First-principles data

Compound, Space group, Case, Theory, Remark, Result, measured
Ba2Nb2O7, C2/m, +3% axial strain in the [010] direction, MACE-MPA-0 (machine-learned potential), -, "strain energy 2.155 meV atom⁻¹; uniaxial stress (+ tensile, − compressive) 1.109 GPa", -
SiGeCl4, Pmn21, +2% biaxial strain in the (100) plane, HSE06+D3, -, longest Ge–neighbour distance in the first coordination sphere 2.407 Å; strain perpendicular to the (100) plane -0.230 %, -
MgAgCl3, P-31m, -, r2SCAN, -, formation energy -1.52 eV/atom, -
Rb2PdCl2FBr, Amm2, -, r2SCAN, -, volume per atom 29.9 A^3/atom, -
Zr2CuZn6, P6/mmm, -, PET-OMAD-S (machine-learned potential), -, bulk modulus B_0 99 GPa, -
CaWO4, I41/a, -, GLLB-SC, -, "calculated direct gap E_g,dir 6.701 eV", -
γ-In2S3, P-3m1, -, LDA, -, "calculated direct gap E_g,dir 0.926 eV", "In2S3 (β, I41/amd): smallest direct gap = 2.03 eV (300 K, optical)"
CaCu4As2, R-3m, -, MACE-MPA-0 (machine-learned potential), -, lowest zone-center optical phonon frequency (negative if imaginary) 66.16 1/cm, -
HfZrTi2Ni4Ge4, Pm, -, LDA, doubtful, CBM effective mass 0.73 mₑ, -
TaNbV4, F-43m, -, rev-vdW-DF2, "doubtful: the average over energy may be far from the value at the Fermi level itself, and can even change the other way", electronic DOS in a window of about ±0.2 eV centered on the Fermi energy 1.482 states/eV per atom, -
HgAl2Se4, P-42m, -, HSE06, -, volume per atom 26.1 A^3/atom, HgAl2Se4 (I-4): volume = 24.99 Å³/atom (diffraction)
ScTaAl4, F-43m, -, HSE06, -, electronic DOS in a window of about ±0.2 eV centered on the Fermi energy 0.157 states/eV per atom; G_H 102.9 GPa; Hill Young's modulus E_H 242.6 GPa; elastic stiffness c11 274.5 GPa; elastic stiffness c12 51.71 GPa; elastic stiffness c44 97.56 GPa, -
LiNbPtHg, F-43m, -, HSE06, -, calculated bandgap energy 1.09 eV, -
CaZrO3 (calcium zirconium trioxide), R-3c, -, GW (G0W0 from HSE06), -, calculated bandgap energy 6.12 eV, -
Cs2RbRhCl6, Fm-3m, -, revTPSS, -, calculated bandgap energy 1.98 eV, -
Ca3Mg2Cu2P4, P-3m1, -, HSE06, -, formation energy -1.01 eV/atom, -
Zr2Nb2AlGa, Cmcm, -, r2SCAN, -, volume per atom 19.2 A^3/atom, -
LaAg3Zn2, P6/mmm, lattice fixed to that of LaPt3Zn2, BEEF-vdW, -, electronic DOS in a window of about ±0.2 eV centered on the Fermi energy 0.557 states/eV per atom, -
Cs2Ca2AsBi, P4mm, -, PBEsol, doubtful, mean electronic dielectric constant ε_∞ 6.794; average lattice thermal conductivity at 300 K 0.990 W m-1 K-1; phonon thermal conductivity κ_ph in the plane normal to c at 300 K 1.260 W m-1 K-1; lattice thermal conductivity in the c direction at 300 K 0.451 W m-1 K-1; average lattice thermal conductivity of the isotopically pure crystal at 300 K 1.000 W m-1 K-1; long-wavelength refractive index n_∞ averaged over polarisation directions 2.607, -
Na2YLiI5Br, P1, -, r2SCAN, -, CBM effective mass 1.92 mₑ, -
Ti4SnGeAs2Te4, I-42m, -, rVV10, -, electronic DOS in a window of about ±0.4 eV centered on the Fermi energy 0.640 states/eV per atom; G_H 38.91 GPa; Hill Young's modulus E_H 100.3 GPa; maximum zone-centre vibrational frequency of the computational cell 243.9 1/cm; ν (Hill average) 0.289, -
Mn3FeAl4, P4/mmm, -, HSE06, doubtful: it relaxed to a cell whose proportions differ from the given one's by over 8%; without LO-TO splitting, top zone-centre optical mode 324 1/cm, -
B2Ga2Al3P7, R3m, -, PBEsol, -, volume per atom 17.8 A^3/atom, -
Hg2SiGeTe2, Pm, -, optB86b-vdW, doubtful: it includes the strain energy of another functional's geometry, ΔE_mix vs. P3m1 HgGeTe and P3m1 HgSiTe 2.174 meV atom⁻¹, -